Calculated properties

Formula & Space group & Case & lab value & Method & Calculated E_gap [eV] \\
\hline
TiLi₄S₄ & I-42m & - & - & DD-RSH-CAM & 4.48 \\
Al₂NiCo₂Ru & P3m1 & - & - & HSE03 & 0.00 \\
Ti₄Ba₃SrO₁₂ & Amm2 & with the lattice vectors of SrPb₃Ti₄O₁₂ & - & DFT-HSE06 & 3.36 \\
corundum-type dititanium trioxide & - & - & band gap = 0.1 eV (corundum, earlier experiment) & DFT-r2SCAN & 0.00 \\
Cd₂PbSnBr₄I₄ & P-1 & ε_biax = +0.75% in the (100) plane & - & B3LYP & 3.25 \\
Fe₂Zr₂Ta₃ & C2/m & ε_biax = +2.4% in the (001) plane & - & DFT-HSE06 & 0.00 \\
NiPt₄Fe₄ & I4/mmm & pressure: 4 GPa & - & HSE12 & 0.00 \\
Mn₃Si₄ & I4/mmm & spin polarization neglected & - & DFT-r2SCAN & 0.00 \\
Sn₂NbS₆ & C2/m & [001] axis strained by +3%, remaining dimensions unchanged & - & HSE06+D3(BJ) & 0.00 \\
Ga₂NiRh₄Cr & P4/mmm & - & - & TASK & 0.00 \\
AlCoFe₂Sc₂ & C2/m & (100) in-plane biaxial strain of +2%, no out-of-plane cell relaxation & - & PBEsol+DMFT & 0.00 \\
cesium metatantalate & Pm-3m & - & - & DFT-HSE06 & 3.12 \\
C8H8ClNO6 & P-1 & at 2 GPa & - & r2SCAN+D3(BJ) & 2.56 \\
In₂Cu₂O₂SSe & P4mm & with the lattice vectors of Cu₂Bi₂O₂SSe & - & DFT (LDA) & 0.00 \\
Bi₂PdF₁₂ & P-1 & - & - & rev-vdW-DF2 & 0.00 \\
dipotassium hexafluorostannate & P-31m & - & - & DFT-r2SCAN & 6.39 \\